Relaxed structures from a DFT study of interstitial Mn in MgAl2O4 (Fd-3m)

They can include metastable forms and reference structures, such as a clean host or a free molecule. Learned potentials proposed many of the starting structures, and made any amorphous part.

A periodic cell (Al24Mg12MnO48, charge +3, atomic moments summing to 3.9 μB), relaxed in r2SCAN with forces of up to 0.14 eV/Å left:
85
Lattice="-8.0847 -4.0424 4.0424 -4.0424 4.0424 8.0847 -4.0424 8.0847 -4.0424" pbc="T T T"
Al -4.025 6.083 -2.013
O -5.951 6.217 -1.896
O -9.959 3.99 -0.083
O -4.151 6.22 -0.104
O -5.988 8.055 -0.069
Al -2.047 1.998 -0.037
Al -8.081 3.985 0.005
Al -6.013 6.081 -0.02
O -3.978 1.867 0.081
O -6.205 4.238 0.115
O -7.956 6.311 0.13
Mg -7.077 0.991 1.009
Mg -11.116 5.08 1.021
O -10.195 1.9 1.908
O -2.171 1.89 1.867
Al -4.074 2.06 1.922
O -7.971 4.238 1.881
O -6.168 6.102 1.917
Mg -6.187 8.438 1.899
Al -1.986 0.015 1.952
O -3.968 0.102 2.022
Al -6.061 4.068 2.025
O -8.191 -0.161 2.105
O -5.978 2.153 2.108
O -4.168 3.925 2.127
O -12.238 3.966 2.145
Al -8.105 6.081 2.073
O -9.981 6.218 2.135
O -8.155 8.056 2.097
Mg -5.252 -1.18 2.833
Mg -9.094 3.054 3.016
Mg -4.902 6.929 3.184
O -8.204 -1.935 3.912
O -10.026 -0.142 3.908
O -4.186 2.05 3.9
O -5.96 3.924 3.917
O -8.189 6.22 3.935
O -9.984 8.008 3.932
Al -8.147 -0.034 4.015
Al -6.164 2.059 4.011
Al -12.07 4.082 4.018
O -6.165 8.206 4.029
O -6.064 0.101 4.118
O -8.006 1.866 4.108
Al -4.02 3.981 4.066
Al -10.099 6.083 4.062
Al -8.111 8.124 4.101
Mn -3.929 0.256 4.156
O -10.21 4.164 4.169
O -11.99 5.974 4.167
O -7.962 10.016 4.18
Mg -11.119 0.996 5.028
Mg -7.1 5.038 5.051
Mg -11.107 9.122 5.055
O -7.993 0.074 5.907
O -6.22 1.89 5.914
Al -8.123 1.998 6.039
O -3.958 4.064 5.954
O -12.142 4.163 5.963
O -10.22 5.943 5.976
Al -14.175 8.024 6.038
O -7.96 8.206 5.96
Al -6.134 0.015 6.1
O -8.22 3.901 6.145
Al -10.112 4.029 6.072
Al -12.081 6.134 6.078
O -5.968 6.158 6.141
Al -6.058 8.071 6.059
O -10.03 2.116 6.16
O -13.984 6.215 6.229
O -12.211 8.032 6.212
Mg -9.112 -1.072 7.051
Mg -5.078 2.97 7.058
Mg -9.112 7.097 7.077
Al -10.109 1.931 8.048
O -8.217 2.108 7.968
O -10.024 3.882 7.98
Al -8.113 4.009 8.024
O -12.212 6.186 8.001
Al -14.135 6.135 8.131
O -10.216 0.022 8.17
O -11.986 1.783 8.226
O -6.221 4.116 8.178
O -10.292 1.777 9.92
Al -12.165 1.931 10.104

A periodic cell (Al24Mg12MnO48, charge +1, atomic moments summing to 3.8 μB), relaxed in r2SCAN:
85
Lattice="-8.0847 -4.0424 4.0424 -4.0424 4.0424 8.0847 -4.0424 8.0847 -4.0424" pbc="T T T"
Al -6.04 8.044 -2.079
Al -4.046 6.046 -2.022
O -5.957 6.159 -1.911
O -5.923 7.974 -0.169
O -10 3.947 -0.077
O -4.16 6.163 -0.109
Al -2.003 2.014 -0.026
Al -8.092 4.034 0.027
Al -6.061 6.029 -0.003
O -3.908 1.908 0.093
O -6.179 4.141 0.112
O -7.986 5.938 0.119
Mg -6.224 9.95 0.383
Mn -7.831 8.349 0.466
Mg -7.072 1.001 1.01
Mg -11.136 5.04 1.011
O -3.928 0.102 1.89
O -10.227 1.896 1.922
O -7.988 4.147 1.927
O -6.201 5.952 1.906
O -2.119 1.906 1.973
Al -4.068 2.045 1.957
Al -6.072 4.05 2.007
O -8.192 -0.126 2.107
O -5.957 2.142 2.103
O -12.231 3.915 2.125
O -4.157 3.948 2.098
Al -8.122 6.013 2.082
O -10.071 6.161 2.161
O -8.289 7.887 2.261
Mg -5.108 -1.08 2.963
Mg -9.13 3.045 3.021
Mg -5.091 7.096 3.007
O -8.184 -1.907 3.923
O -9.982 -0.122 3.933
O -4.148 2.177 3.853
O -5.957 3.946 3.913
Al -8.075 0.024 3.985
Al -6.089 2.05 4.008
Al -12.114 4.003 4.038
Al -4.074 4.077 4.009
O -8.239 6.137 3.982
O -10.07 7.957 3.966
O -6.175 0.131 4.104
O -7.979 1.945 4.111
Al -10.134 6.069 4.06
Al -8.108 8.067 4.081
O -10.251 4.171 4.151
O -12.176 5.962 4.163
O -6.191 8.179 4.172
O -7.991 9.978 4.173
Mg -11.116 1.009 5.028
Mg -7.073 5.046 5.054
Mg -11.137 9.104 5.072
O -7.931 0.184 5.866
O -6.162 1.925 5.917
O -3.927 4.157 5.926
Al -8.071 2.06 6.022
O -12.023 4.158 5.953
O -10.25 5.958 5.953
O -7.984 8.18 5.972
Al -6.091 0.005 6.095
Al -10.122 4.041 6.063
Al -12.109 6.076 6.143
Al -14.144 8.107 6.126
Al -6.069 8.075 6.057
O -9.989 2.117 6.155
O -8.206 3.938 6.163
O -13.994 6.229 6.249
O -5.947 6.164 6.161
O -12.233 7.997 6.209
Mg -8.966 -0.896 6.889
Mg -5.013 3.001 7.041
Mg -9.107 7.064 7.074
O -8.2 2.115 7.95
Al -10.104 2.017 8.047
O -9.993 3.929 7.966
O -12.234 6.178 8.018
O -12.002 1.903 8.148
Al -8.08 4.033 8.063
Al -14.167 6.046 8.097
O -10.203 -0.033 8.173
O -6.154 4.149 8.173
O -10.226 1.877 9.933
Al -12.141 2.013 10.076

A periodic cell (Al24Mg12MnO48, charge -1), relaxed in r2SCAN with forces of up to 0.23 eV/Å left:
85
Lattice="-8.0847 -4.0424 4.0424 -4.0424 4.0424 8.0847 -4.0424 8.0847 -4.0424" pbc="T T T"
Al -4.044 6.042 -2.039
O -5.943 6.16 -1.939
O -5.902 7.937 -0.197
O -9.989 3.948 -0.082
O -4.137 6.148 -0.136
Al -2.011 2.014 -0.023
Al -8.076 4.054 0.014
Al -6.048 6.05 -0.032
O -3.914 1.913 0.093
O -6.161 4.142 0.061
O -7.953 5.937 0.072
Mg -6.73 9.251 0.863
Mg -7.071 1.004 1.038
Mg -11.187 5.002 0.965
O -6.088 5.892 1.84
O -3.911 0.111 1.88
O -10.234 1.935 1.927
O -2.103 1.893 1.889
O -7.958 4.198 1.896
Al -2 -0.027 1.972
Al -4.023 2.032 2
Al -6.027 4.078 1.955
Al -8.058 6.175 1.974
O -8.238 -0.106 2.1
O -5.939 2.207 2.059
O -12.233 3.895 2.112
O -4.097 3.94 2.104
O -7.396 7.966 2.153
O -10.195 5.894 2.327
Al -10.427 7.683 2.373
Mg -9.158 3.132 2.971
Mg -5.158 7.098 3.015
Mg -5.036 -0.926 3.103
O -8.187 -1.875 3.919
O -10.012 -0.118 3.917
O -6.294 0.305 3.856
Al -6.2 2.14 3.924
O -4.076 2.183 3.887
O -5.944 3.997 3.857
O -8.2 6.186 3.904
Al -8.109 0.056 3.983
Al -12.127 4.007 4.038
Al -4.033 4.072 4.023
Al -8.072 8.108 3.952
O -8.113 1.976 4.104
O -10.247 4.09 4.245
O -12.108 5.916 4.213
Al -10.093 5.942 4.177
O -10.132 7.808 4.166
O -6.12 8.227 4.234
O -7.976 10.006 4.158
Mg -11.091 1.033 5.039
Mg -7.074 5.048 5.04
Mg -11.165 9.12 5.106
Mn -4.878 0.614 5.39
O -6.28 2.163 5.769
O -8.058 0.112 5.943
O -7.981 8.186 5.931
Al -8.103 2.071 6.017
O -12.057 4.14 5.986
O -3.919 4.188 5.952
O -10.237 5.89 6.032
Al -10.158 4.004 6.13
Al -12.128 6.072 6.115
Al -14.135 8.127 6.104
Al -6.084 8.092 6.061
O -10.006 2.127 6.209
O -8.242 3.974 6.176
O -5.958 6.163 6.167
O -13.993 6.255 6.233
O -12.234 7.987 6.209
Mg -5.038 2.967 6.987
Mg -9.149 -1.017 7.085
Mg -9.084 7.069 7.051
O -8.17 2.137 7.947
O -9.991 3.922 8.012
O -12.224 6.189 8.015
Al -10.095 2.029 8.109
Al -8.068 4.048 8.072
Al -14.14 6.066 8.113
O -10.195 0.129 8.222
O -12.017 1.934 8.182
O -6.142 4.138 8.155
O -10.192 1.943 10.015
Al -12.127 2.045 10.088

A periodic cell (Al24Mg12MnO48, charge -3), relaxed in r2SCAN with forces of up to 0.15 eV/Å left:
85
Lattice="-8.0847 -4.0424 4.0424 -4.0424 4.0424 8.0847 -4.0424 8.0847 -4.0424" pbc="T T T"
Al -3.992 6.026 -2.057
O -5.874 6.132 -1.993
O -5.83 7.915 -0.224
O -3.889 1.823 -0.095
Al -2.043 1.963 -0.069
O -9.965 3.947 -0.107
Al -6.057 6.091 -0.102
O -4.085 6.119 -0.146
Al -8.073 4.077 -0.016
O -6.145 4.233 0.031
O -7.962 5.984 0.049
Mg -11.112 5.097 0.944
Mg -7.103 0.972 0.962
Mg -6.771 8.906 1.129
O -3.782 -0.048 1.727
O -2.065 1.791 1.76
O -8.065 4.271 1.841
O -6.163 6.062 1.799
Al -1.921 -0.061 1.85
O -10.177 1.884 1.88
O -6.376 2.407 1.883
Al -6.033 4.174 1.904
Al -8.125 6.096 1.979
O -12.137 3.882 2.073
O -8.186 -0.093 2.154
O -4.176 3.845 2.196
O -10.047 6.103 2.219
Al -10.345 7.95 2.164
O -8.214 7.945 2.165
Al -3.953 1.743 2.463
Mg -9.102 3.062 2.966
Mg -4.978 -0.756 3.11
Mg -5.024 6.984 3.066
Al -6.362 2.417 3.658
O -6.188 4.242 3.733
O -8.247 -1.93 3.907
O -10.034 -0.134 3.899
O -8.214 6.183 3.939
O -3.072 2.265 3.97
Al -12.082 3.997 4.003
O -10.034 7.885 4.028
Al -8.101 8.072 4.037
Al -8.134 -0.058 4.103
Al -10.106 6.016 4.085
O -6.147 8.175 4.121
O -7.94 9.962 4.137
O -8.07 1.89 4.168
Al -4.074 3.79 4.189
O -10.208 4.117 4.162
O -12.02 5.911 4.169
O -6.333 -0.192 4.394
Mn -4.884 1.343 4.662
Mg -11.151 9.141 4.999
Mg -11.126 0.914 5.103
Mg -7.132 5.112 5.11
O -12.041 4.117 5.949
O -7.948 8.163 5.934
O -8.208 0.014 6.026
O -3.814 4.244 6.038
O -10.214 5.903 5.97
Al -8.147 1.936 6.103
O -8.215 3.865 6.104
Al -10.118 3.988 6.067
Al -12.105 6.065 6.076
O -5.912 6.189 6.112
Al -14.078 8.166 6.081
O -10.055 2.118 6.18
O -13.949 6.188 6.234
O -12.169 7.989 6.191
O -6.346 1.665 6.276
Mg -4.967 2.89 6.831
Mg -9.095 7.058 7.08
Mg -9.365 -1.15 7.211
O -10.003 3.945 7.942
O -8.236 2.164 7.962
Al -8.026 4.025 7.997
O -6.075 4.073 8.019
O -12.218 6.184 7.962
Al -10.1 2.058 8.144
Al -14.12 6.068 8.068
O -11.981 1.91 8.242
O -10.029 0.28 8.309
Al -12.069 2.044 10.12
O -10.162 2.051 10.078
Al -14.123 4.021 10.092

A periodic cell (Al24Mg12MnO48, charge -3, atomic moments summing to 1.9 μB), relaxed in r2SCAN with forces of up to 0.20 eV/Å left:
85
Lattice="-8.0847 -4.0424 4.0424 -4.0424 4.0424 8.0847 -4.0424 8.0847 -4.0424" pbc="T T T"
Al -5.937 8.025 -2.183
Al -3.967 6.038 -2.056
O -5.839 6.128 -2.001
O -5.801 7.905 -0.242
Al -2.065 1.954 -0.073
O -9.962 3.966 -0.115
Al -6.047 6.091 -0.115
O -4.066 6.123 -0.15
O -3.929 1.821 0.003
Al -8.078 4.107 -0.025
O -6.151 4.245 0.029
O -7.954 6.036 0.025
Mg -11.083 5.159 0.932
Mg -7.097 0.97 0.983
Mg -6.642 8.86 1.163
O -2.046 1.791 1.746
O -3.736 -0.094 1.778
O -8.102 4.339 1.816
O -6.156 6.079 1.793
O -10.159 1.892 1.88
O -6.566 2.479 1.893
Al -6.082 4.189 1.919
Al -8.128 6.131 1.968
O -8.21 -0.117 2.144
O -12.109 3.899 2.059
Al -10.368 7.938 2.147
O -4.19 3.831 2.186
O -8.17 7.967 2.151
O -10.034 6.111 2.253
Al -3.949 1.763 2.361
Mg -9.028 3.056 2.954
Mg -5.052 -0.72 3.09
Mg -5.023 6.99 3.071
Al -6.32 2.345 3.62
O -6.215 4.207 3.731
O -8.3 -1.974 3.885
O -10.053 -0.144 3.899
O -3.049 2.157 3.929
O -8.197 6.206 3.944
Al -12.047 3.995 3.986
O -10.02 7.905 4.02
Al -8.093 8.085 4.034
Al -8.161 -0.091 4.105
Al -10.083 6.026 4.093
O -6.142 8.192 4.114
O -7.929 9.977 4.132
O -8.049 1.853 4.188
Al -4.031 3.794 4.164
O -10.176 4.112 4.166
O -12.003 5.911 4.175
O -6.411 -0.37 4.406
Mn -4.782 1.475 4.794
Mg -11.132 9.151 5.01
Mg -11.13 0.914 5.104
Mg -7.141 5.085 5.091
O -12.045 4.126 5.942
O -7.943 8.172 5.935
O -3.827 4.231 6.043
O -10.198 5.909 5.976
O -8.222 0.018 6.05
Al -8.144 1.932 6.097
O -8.214 3.865 6.133
Al -10.112 3.988 6.07
Al -12.091 6.081 6.077
O -5.961 6.182 6.112
O -6.318 1.66 6.247
O -10.063 2.118 6.182
O -13.946 6.215 6.232
O -12.175 8.003 6.175
Mg -4.998 2.942 6.896
Mg -9.084 7.064 7.096
Mg -9.357 -1.171 7.213
O -10.009 3.932 7.95
O -12.214 6.192 7.945
O -8.246 2.135 7.963
Al -8.046 4.003 8.041
O -6.116 4.07 8.029
Al -10.119 2.043 8.134
Al -14.107 6.087 8.071
O -12.002 1.906 8.237
O -10.11 0.247 8.283
Al -10.048 0.087 10.123
Al -12.098 2.028 10.113
O -10.178 2.025 10.054
Al -14.129 4.021 10.087

A periodic cell (Al24Mg12MnO48, charge -3, atomic moments summing to 3.4 μB), relaxed in r2SCAN with forces of up to 0.22 eV/Å left:
85
Lattice="-8.0847 -4.0424 4.0424 -4.0424 4.0424 8.0847 -4.0424 8.0847 -4.0424" pbc="T T T"
Al -5.911 7.999 -2.209
Al -3.946 6.021 -2.073
O -5.814 6.09 -2.01
O -5.785 7.9 -0.266
O -4.064 6.101 -0.159
Al -2.005 1.944 -0.086
O -9.953 3.954 -0.142
Al -8.082 4.13 -0.053
Al -6.029 6.074 -0.126
O -3.888 1.825 -0.018
O -7.935 6.065 -0.031
O -6.165 4.194 0.078
Mg -11.065 5.098 0.948
Mg -6.945 1.07 1.116
Mg -6.57 8.848 1.164
O -2.024 1.778 1.719
O -3.681 -0.136 1.752
O -8.163 4.444 1.773
O -6.161 6.096 1.774
O -10.142 1.893 1.873
Al -8.128 6.194 1.925
Al -6.163 4.182 1.973
Al -3.966 1.773 2.128
O -12.096 3.876 2.052
O -8.136 8.018 2.142
O -8.17 -0.1 2.162
O -6.961 2.571 2.239
O -4.249 3.805 2.163
O -10.046 6.172 2.205
Mg -8.921 3.02 2.902
Mg -5.056 -0.785 2.971
Mg -5.01 6.985 3.067
O -6.091 4.326 3.802
O -8.216 -1.941 3.905
O -10.033 -0.152 3.904
O -3.141 2.119 3.851
Al -6.435 2.486 3.905
O -8.174 6.199 3.908
Al -12.025 3.976 3.971
Al -8.069 8.079 4.037
Al -8.139 -0.057 4.119
O -10.153 4.098 4.137
Al -10.062 6.002 4.065
O -9.979 7.854 4.051
O -6.118 8.189 4.109
O -7.909 9.969 4.11
Al -4.06 3.851 4.157
O -11.995 5.899 4.159
O -8.133 1.853 4.343
O -6.316 -0.169 4.392
Mn -4.734 1.245 4.519
Mg -11.1 9.168 4.928
Mg -11.144 0.893 5.095
Mg -7.154 5.129 5.139
O -12.053 4.127 5.916
O -7.909 8.156 5.934
O -3.837 4.21 6.034
O -10.18 5.897 5.959
O -8.236 -0.044 6.053
Al -10.126 3.986 6.071
Al -12.059 6.089 6.073
O -5.92 6.194 6.127
O -12.164 8.015 6.139
Al -6.36 -0.108 6.236
Al -8.227 1.892 6.187
O -10.117 2.106 6.209
O -8.235 3.864 6.154
O -13.926 6.215 6.212
O -6.469 1.639 6.521
Mg -5.029 2.871 6.801
Mg -9.08 7.066 7.081
Mg -9.372 -1.205 7.206
O -10.05 3.948 7.945
O -8.353 2.137 8.03
Al -8.053 3.99 8.034
O -6.083 4.07 8
O -12.164 6.203 7.951
Al -10.174 2.053 8.143
Al -14.074 6.075 8.068
O -12.014 1.895 8.248
O -10.168 0.218 8.257
Al -10.054 0.064 10.103
Al -12.091 2.028 10.125
O -10.203 1.989 10.053
Al -14.086 4.034 10.09

A periodic cell (Al24Mg12MnO48, charge +5, atomic moments summing to 2 μB), relaxed in r2SCAN with forces of up to 0.18 eV/Å left:
85
Lattice="-8.0847 -4.0424 4.0424 -4.0424 4.0424 8.0847 -4.0424 8.0847 -4.0424" pbc="T T T"
Al -2.051 4.073 -2.002
Al -4.044 6.115 -2.016
O -6.031 6.237 -1.906
O -9.96 3.93 -0.108
O -4.191 6.256 -0.106
O -6.209 8.013 -0.11
Al -2.085 2.066 0.02
Al -8.067 3.954 0.017
Al -6.018 6.047 0.037
O -4.009 1.899 0.147
O -6.203 4.2 0.094
O -7.988 6.182 0.077
Mg -7.046 0.98 1.045
Mg -11.091 5.084 0.989
Mg -7.683 9.923 1.837
O -2.195 1.948 1.927
O -10.254 1.953 1.906
O -7.979 4.171 1.875
O -6.185 5.952 1.901
O -8.154 8.01 1.909
Al -1.999 0.092 2.018
Al -4.074 2.084 1.997
Al -6.072 4.055 2.023
Al -10.144 8.019 2.03
O -3.99 0.1 2.136
O -5.959 2.158 2.147
Al -8.069 6.027 2.05
O -9.949 6.162 2.121
Mg -4.461 -1.813 2.21
O -8.231 -0.074 2.172
O -4.164 3.94 2.173
O -12.278 3.98 2.151
Mg -9.068 3.014 3.021
Mg -5.097 7.131 3.002
O -8.244 -1.906 3.947
O -10.071 -0.088 3.943
O -8.133 6.211 3.901
O -9.882 7.944 3.85
Mn -4.052 0.013 4.043
O -4.156 1.929 3.97
Al -6.126 2.063 4.011
O -5.939 3.91 3.953
Al -12.017 4.081 4.038
Al -4.076 4.157 4.031
Al -10.056 6.044 4.028
O -7.993 10.007 3.994
Al -8.21 -0.013 4.052
O -10.156 4.155 4.148
O -11.982 5.974 4.143
Al -8.045 8.067 4.127
O -5.936 0.098 4.158
O -7.952 1.853 4.156
O -6.19 8.226 4.171
Mg -7.066 5.064 5.045
Mg -10.932 8.977 4.956
Mg -11.159 1.053 5.07
O -7.95 0.088 5.94
O -3.957 3.965 5.931
O -11.995 4.142 5.919
O -10.196 5.97 5.928
O -6.113 1.874 5.955
Al -12.097 6.025 6.046
O -8.031 8.265 5.966
Al -8.098 1.995 6.065
Al -10.091 4.036 6.051
O -9.974 2.114 6.186
O -8.153 3.886 6.168
O -13.942 6.229 6.189
O -5.987 6.182 6.204
O -12.229 8.187 6.2
Mg -9.136 -1.017 7.101
Mg -9.118 7.087 7.088
Mg -5.253 3.175 7.177
Al -10.187 2.037 8.046
O -9.995 3.926 7.962
Al -8.141 4.084 8.006
O -12.187 6.161 7.958
O -8.193 2.144 8.139
Al -14.084 6.072 8.13
O -10.268 0.136 8.195
O -12.083 1.95 8.217
O -6.302 4.208 8.282
O -10.328 1.882 9.985
Al -10.114 0.014 10.107
Al -12.17 2.086 10.129

A periodic cell (Al24Mg12MnO48, charge +5, atomic moments summing to 3.8 μB), relaxed in r2SCAN:
85
Lattice="-8.0847 -4.0424 4.0424 -4.0424 4.0424 8.0847 -4.0424 8.0847 -4.0424" pbc="T T T"
Al -2.041 4.067 -1.998
Al -4.051 6.106 -2.014
O -6.024 6.213 -1.932
O -9.961 3.93 -0.104
O -4.186 6.245 -0.108
O -6.167 7.994 -0.115
Al -2.075 2.066 0.025
Al -8.068 3.961 0.015
Al -6.017 6.062 0.021
O -4.009 1.905 0.149
O -6.21 4.203 0.097
O -7.988 6.177 0.073
Mg -7.046 0.985 1.046
Mg -11.097 5.08 0.999
Mg -7.681 9.922 1.846
O -10.251 1.946 1.908
O -2.191 1.945 1.929
O -7.985 4.171 1.876
O -6.19 5.949 1.901
O -8.158 8.009 1.909
Al -1.998 0.072 2.027
Al -4.07 2.082 1.999
Al -6.071 4.055 2.024
Al -8.073 6.029 2.049
Al -10.145 8.038 2.02
O -3.986 0.102 2.138
O -5.954 2.16 2.146
O -12.276 3.969 2.143
O -9.953 6.165 2.118
Mg -4.463 -1.812 2.202
O -8.222 -0.085 2.163
O -4.157 3.94 2.171
Mg -9.082 3.018 3.032
Mg -5.097 7.125 3.001
O -9.876 7.94 3.847
O -8.233 -1.915 3.942
O -10.042 -0.095 3.943
O -8.133 6.204 3.9
Al -8.147 -0.018 4.044
Mn -4.052 0.013 4.044
O -4.156 1.934 3.974
Al -6.127 2.049 4.026
O -5.933 3.908 3.951
Al -12.082 4.084 4.046
Al -4.074 4.15 4.032
Al -10.067 6.044 4.023
O -7.979 10 3.991
O -10.187 4.163 4.149
O -11.994 5.982 4.149
Al -8.04 8.062 4.128
O -5.978 0.117 4.163
O -7.957 1.864 4.156
O -6.184 8.222 4.171
Mg -10.94 8.978 4.938
Mg -7.066 5.059 5.048
Mg -11.144 1.05 5.06
O -7.952 0.098 5.948
O -3.953 3.967 5.934
O -12.005 4.153 5.928
O -10.197 5.977 5.928
O -6.119 1.897 5.98
Al -10.1 4.042 6.049
Al -12.093 6.035 6.05
O -8.017 8.256 5.968
Al -8.092 2.003 6.063
O -9.977 2.121 6.184
O -8.168 3.895 6.166
O -13.939 6.238 6.194
O -5.986 6.175 6.205
O -12.233 8.185 6.197
Mg -9.13 -1.014 7.091
Mg -9.118 7.092 7.087
Mg -5.244 3.175 7.193
Al -10.188 2.04 8.04
O -10.002 3.929 7.963
Al -8.145 4.089 8.005
O -12.187 6.166 7.962
O -8.207 2.151 8.142
Al -14.083 6.068 8.138
O -10.266 0.135 8.19
O -12.084 1.945 8.213
O -6.309 4.212 8.284
O -10.33 1.874 9.98
Al -10.115 0.015 10.105
Al -12.173 2.076 10.126

A periodic cell (Al24Mg12MnO48, charge -2, atomic moments summing to 1.1 μB), relaxed in r2SCAN with forces of up to 0.14 eV/Å left:
85
Lattice="-8.0847 -4.0424 4.0424 -4.0424 4.0424 8.0847 -4.0424 8.0847 -4.0424" pbc="T T T"
Al -4 6.033 -2.057
O -5.886 6.142 -1.992
O -5.833 7.901 -0.221
Al -2.043 1.968 -0.056
O -9.97 3.961 -0.099
Al -6.047 6.08 -0.101
O -4.083 6.121 -0.147
Al -8.077 4.085 -0.022
O -6.148 4.231 0.03
O -3.928 1.854 0.064
O -7.963 5.994 0.059
Mg -7.121 0.976 0.959
Mg -11.119 5.105 0.958
Mg -6.653 8.88 1.175
O -3.827 -0.001 1.803
O -2.042 1.805 1.758
O -8.028 4.246 1.848
O -6.151 6.05 1.805
Al -1.942 -0.044 1.892
O -10.182 1.89 1.883
O -6.245 2.358 1.868
Al -6.037 4.165 1.905
Al -8.11 6.094 1.982
O -8.196 -0.105 2.145
O -12.143 3.888 2.078
Al -10.34 7.965 2.143
O -8.17 7.964 2.142
O -4.146 3.849 2.184
O -10.027 6.114 2.21
Al -3.997 1.867 2.271
Mg -9.11 3.067 2.973
Mg -5.033 -0.828 3.084
Mg -5.022 6.989 3.07
Al -6.331 2.376 3.662
O -6.149 4.196 3.744
O -8.249 -1.943 3.894
O -10.032 -0.133 3.898
O -3.116 2.143 3.924
O -8.202 6.189 3.927
Al -12.074 3.998 3.998
O -10.017 7.899 4.001
Al -8.088 8.079 4.032
Al -8.137 -0.064 4.095
Al -4.021 3.8 4.148
Al -10.099 6.026 4.081
O -6.143 8.187 4.119
O -7.944 9.973 4.13
O -8.048 1.897 4.154
O -10.203 4.125 4.17
O -12.016 5.919 4.171
O -6.329 -0.194 4.368
Mn -4.796 1.323 4.649
Mg -11.136 9.131 5.001
Mg -11.111 0.934 5.089
Mg -7.129 5.093 5.083
O -7.954 8.166 5.933
O -8.197 0.024 6.023
O -12.054 4.134 5.95
O -3.861 4.202 6.017
O -10.206 5.917 5.975
Al -8.144 1.948 6.103
O -8.215 3.891 6.141
Al -10.119 4.003 6.075
Al -12.095 6.085 6.077
O -5.954 6.18 6.132
O -6.332 1.695 6.232
O -10.048 2.128 6.179
O -13.953 6.218 6.241
O -12.185 8.001 6.179
Mg -5.015 2.92 6.902
Mg -9.082 7.057 7.095
Mg -9.35 -1.159 7.202
O -8.249 2.148 7.98
O -10.014 3.937 7.957
Al -8.058 4.021 8.044
O -12.218 6.201 7.965
Al -10.12 2.041 8.131
O -6.131 4.08 8.058
Al -14.121 6.083 8.081
O -11.999 1.901 8.238
O -10.123 0.235 8.283
Al -10.059 0.069 10.128
Al -12.102 2.023 10.112
O -10.191 2.001 10.059
Al -14.133 4.025 10.092

A periodic cell (Al24Mg12MnO48, charge -2, atomic moments summing to 2.7 μB), relaxed in r2SCAN with forces of up to 0.16 eV/Å left:
85
Lattice="-8.0847 -4.0424 4.0424 -4.0424 4.0424 8.0847 -4.0424 8.0847 -4.0424" pbc="T T T"
Al -6.03 8.016 -2.086
Al -4.014 6.046 -2.042
O -5.885 6.106 -2.007
O -5.979 7.799 -0.236
O -7.827 5.818 -0.098
Al -6 5.966 -0.101
O -4.107 6.137 -0.148
Al -1.973 1.998 0
O -9.956 3.988 -0.029
Al -8.032 4.006 -0.017
O -6.077 4.065 0.027
O -3.896 1.902 0.093
Mg -6.535 9.267 0.844
Mg -7.06 1.013 1.064
Mg -11.007 5.171 1.147
O -7.854 4.098 1.844
O -6.066 5.87 1.791
Al -8.026 6.139 1.828
O -3.912 0.084 1.866
O -2.104 1.866 1.891
Al -5.977 4.049 1.925
Al -10.094 -0.004 2.047
O -10.207 1.932 1.951
Al -3.997 2 2.017
O -8.217 -0.107 2.119
O -5.891 2.183 2.079
O -12.214 3.89 2.097
O -4.058 3.91 2.117
O -7.438 7.963 2.23
Al -10.494 7.801 2.32
O -11.186 6.264 2.752
Mg -9.161 3.209 2.938
Mg -5.167 7.046 3.034
Mg -5.012 -1.004 3.111
O -6.301 0.331 3.849
O -5.897 4.017 3.83
O -9.998 -0.121 3.927
O -4.065 2.137 3.938
Al -6.223 2.187 3.944
O -8.149 -1.869 3.955
Al -8.119 0.089 3.989
Al -12.198 4.012 4.031
Al -3.99 4.055 4.03
O -8.145 6.165 3.96
Al -7.969 8.093 4.013
O -8.113 2.046 4.054
Al -9.975 6.015 4.083
O -9.923 7.966 4.061
O -10.309 4.183 4.183
O -7.944 9.983 4.18
O -6.071 8.216 4.271
O -12.717 5.738 4.434
Mg -11.079 1.022 5.047
Mg -7.015 5.001 5.069
Mg -11.153 9.098 5.08
Mn -4.781 0.43 5.152
O -6.335 2.308 5.783
O -8.117 0.295 5.892
O -10.326 5.957 5.911
Al -8.139 2.151 5.99
O -12.047 4.081 6.042
O -3.911 4.186 5.956
O -7.925 8.169 5.959
Al -10.2 4.048 6.108
Al -12.228 6.023 6.134
Al -14.142 8.118 6.129
O -10.027 2.18 6.184
O -8.305 4.046 6.167
O -5.926 6.148 6.189
O -12.247 7.931 6.156
O -14.116 6.278 6.371
Mg -5.007 2.953 7.012
Mg -9.054 6.998 6.99
Mg -9.017 -1.083 7.055
O -8.183 2.155 7.94
O -10.002 3.95 8.006
O -12.215 6.164 8.009
Al -10.098 2.03 8.093
Al -8.08 4.055 8.074
O -6.145 4.128 8.149
O -10.173 0.121 8.2
O -12.005 1.923 8.196
Al -14.141 6.1 8.169
O -10.187 1.934 10.007
Al -12.104 2.037 10.121
